According to PBEsol, Cs₂ClBr (#225) has an atomic volume of 36.2 Å3/atom.
According to PET-OMat-S (machine-learned potential), CrTi2ZrN4 (P2/m) has an atomic volume of 10.1 Å3/atom.
At the PBE level, SnSiO₄ (#20) shows an atomic volume of 17.4 Å3/atom.
At the MACE-MPA-0 (machine-learned potential) level, BaMnSb2 (I4/mmm) (+1.5% uniaxial strain along [110]) shows an atomic volume of 31.0 Å3/atom. Measurements on unstrained BaMnSb2 (I4/mmm) find a volume of 31.22 Å³/atom (diffraction).
At the LDA level, Sb2Te3 (R-3m) shows an atomic volume of 31.3 Å3/atom. When Sb2Te3 (R-3m) is measured, the volume is 31.97 Å³/atom (302 K, diffraction).
According to PBEsol, Ga₂CS (#156) (remark: doubtful) has an atomic volume of 16.3 Å3/atom.
According to r2SCAN, W₃NbGeSi₇ (#8) has an atomic volume of 13.9 Å3/atom.
According to PBEsol, Ca₂GaSn (#38) has an atomic volume of 27.5 Å3/atom.
According to PBE, Ba3CaAs2O (P4/mmm) has an atomic volume of 36.6 Å3/atom.
At the PET-OMat-S (machine-learned potential) level, Ru₄Pt (#164) ((0001)-plane biaxial strain: -1%) shows an atomic volume of 14.0 Å3/atom.
At the PBEsol level, MgAs₂O₆ (#113) shows an atomic volume of 9.9 Å3/atom.
At the GFN1-xTB (tight binding) level, InAlP2 (P-4m2) shows an atomic volume of 23.8 Å3/atom.
According to PBE, In₂AlAs₃ (#119) has an atomic volume of 27.4 Å3/atom.
At the SevenNet-0 (machine-learned potential) level, Ba₂BiNbO₆ (#25) shows an atomic volume of 18.3 Å3/atom.
According to PBEsol+D3(BJ), WMoSe₄ (#187) has an atomic volume of 18.6 Å3/atom.
At the PBEsol level, PtNiSi₂ (#26) (under uniaxial strain of +1.2% in the [010] direction) shows an atomic volume of 13.4 Å3/atom.
According to PBEsol, In₄PAs₂Sb (#6) ((001)-plane biaxial strain: -1.5%) has an atomic volume of 28.4 Å3/atom.
At the r2SCAN level, KMgBi (P4/nmm) shows an atomic volume of 33.6 Å3/atom.
At the r2SCAN level, NbW₃ (#225) shows an atomic volume of 16.4 Å3/atom.
According to PET-OMAD-S (machine-learned potential), Ba₂Sn₂Se₃Te₃ (#187) (at a pressure of 2 GPa) has an atomic volume of 29.9 Å3/atom.
According to LDA, TaPF (#156) (under uniaxial strain of -1% in the [11̄00] direction) has an atomic volume of 15.4 Å3/atom.
At the LDA level, SnHg₃Se₃Te (#99) shows an atomic volume of 24.2 Å3/atom.
At the PET-MAD-S 1.6 (machine-learned potential) level, AgCuSn (#139) (under uniaxial strain of +2% in the [110] direction) shows an atomic volume of 18.5 Å3/atom.
According to PBE+D3(BJ), Ti₂SSe₃ (#156) has an atomic volume of 20.4 Å3/atom.